Calculated properties

crystal, symmetry, system, measured, method, volume [Å³ per atom]
RaSr2Se3, P-3m1, -1% biaxial strain in the (11-20) plane, -, r2SCAN, 33.3
W-Ir-Ru compound W2IrRu, Cmmm, -, -, PET-OMAD-S (machine-learned potential), 14.6
Zn2NiCoZr2Sc2, I4mm, pressurized to 2 GPa, -, r2SCAN, 16.8
Al4InP4As, R3m, -, -, PET-OMat-S (machine-learned potential), 22.4
Sc2InN3, P-3m1, +0.5% uniaxial strain along [0001], -, r2SCAN, 11.9
zincblende magnesium telluride, -, uniaxial strain ∥ [110]: -2%, unstrained MgTe (P63mc): volume 32.42 Å³/atom (diffraction), r2SCAN, 33.5
wolframite-type ScNbO4, P2/c, -, -, PBEsol, 11.5
AcGaF6 (actinium gallium fluoride), R-3m, pressurized to 8 GPa, -, CHGNet 0.3.0 (machine-learned potential), 12.3
Hf-Al-Mn compound HfAl2Mn3, P4/mmm, -, -, rMS-RPBEl, 15.1
ScGaAl2N4 (scandium gallium aluminum nitride), P-42m, uniaxial strain ∥ [001]: -4.5%, -, WC, 11.6
SrLi2GeS4, I-42m, -, "volume 20.73 Å³/atom (293 K, diffraction)", PBEsol, 20.4
CuCo5, P-62m, -, -, PET-OMat-S (machine-learned potential), 11.0
MgHgZnSe3 (magnesium mercury zinc selenide), Pmm2, -, -, PBEsol, 25.7
calcium difluoride, P42/mnm, -, "CaF2 (Fm-3m): volume 13.50 Å³/atom (100 K, diffraction)", PET-OMAD-S (machine-learned potential), 15.7
Re4S4Te3Se, R3m, -, -, LDA, 20.1
Y4HfZrZn6, C2/m, -, -, r2SCAN, 20.9
In2Cu2Co2TiZr, P-4m2, biaxially strained by +1.6% in the (110) plane, -, HSE06, 15.1
Al4AsSb3, Pmm2, -, -, OFR2, 27.4
GaAlSb2 (gallium aluminum antimonide), P2/m, -, -, PET-OMAD-S (machine-learned potential), 29.3
Sc4As3Se, Cmmm, -, -, r2SCAN, 20.5
Ti3MoSi2 (titanium molybdenum silicide), Fmm2, uniaxial strain ∥ [010]: -1%, -, LDA, 14.3
LaIrH6, R-3m, +1.2% biaxial strain in the (11-20) plane, -, PBEsol, 9.1
Cs4NaNBr2, R-3m, -, -, MACE-MPA-0 (machine-learned potential), 41.9
AgAuIn2Se4 (silver gold indium selenide), I-4, -, -, r2SCAN+D3(BJ), 27.4